Calculated properties

Within DFT (r2SCAN), the (110) surface of half-Heusler ScAuSn (16.1 Å thick film) is found to have a ⟨dNN⟩ of 2.767 Å, a vertical distance between the film's topmost and bottommost nuclei of 14.22 Å and a separation of the closest pair of atoms of 2.658 Å.
V_N^0 (next to 4 Al and 2 Sc) in ordered Sc0.25Al0.75N (Pm-3m) (32-atom supercell, referenced to the pure elements) was studied in SevenNet-l3i5 (machine-learned potential), where its E_form equals 4.54 eV.
Within r2SCAN+D3(BJ), a two-dimensional crystal of GaNbS2Se2 (Pm) (1L) is found to have a cleaving energy of 0.34 J/m^2.
As measured, bulk PbS0.5Se0.5 (alloy, Fm-3m) has a band gap of 0.33 eV (300 K). Within DFT (LDA), the (110) surface of Pb2SSe (P4mm) (9.2 Å film) is found to have a calculated minimum direct band gap of 0.728 eV.
Within DFT-PBE, Pb3STe2 (P-3m1) is found to have a formation enthalpy of -0.44 eV atom⁻¹.
TaVN (P4/nmm) was studied in PET-OMat-S (machine-learned potential), where its incompressibility equals 269 GPa.
Within AM05, the (001) surface of Ag2CuAl2 (Immm) (6.8 Å thick film) is found to have a work function φ of 4.11 eV.
V_S^0 (next to 3 Ti) in TiSnS4 (P-3m1) (24-atom host supercell) was studied in PBE+D3(BJ), where its total magnetization of the cell equals 1.93 Bohr magnetons and its largest local magnetic moment (spin contribution) equals 0.489 Bohr magnetons.
Within DFT-PBEsol, the (100) surface of HfNiGeSi (Pmn21) (3.9 Å thick film) (remark: doubtful) is found to have a DOS near EF (about ±0.2 eV) of 0.386 states/eV per atom.
Sn_Bi (next to 2 Se and 4 Te) in Bi2Sb4Se2Te7 (P1) (site fraction 1/4) was studied in DFT-PBEsol, where its unit-cell edge length a equals 4.203 Å, its b-axis lattice constant equals 10.22 Å, its c lattice constant equals 11.28 Å, its mean distance between the dopant and its 6 nearest neighbours equals 3.046 Å and its atomic volume change ΔΩ/Ω0 equals -1.765 %.
Within DFT-PBE, the (100) surface of Zn5S2Se2Te (Imm2) (6.0 Å thick film) (remark: doubtful: it includes the strain energy of another functional's geometry) is found to have a surface energy σ of 0.44 J/m^2.
Within RPBE, the (110) surface of ScVAl2 (Pmmm) (4.6 Å film) (remark: doubtful: it includes the strain energy of another functional's geometry) is found to have a surface energy σ of 1.20 J/m^2.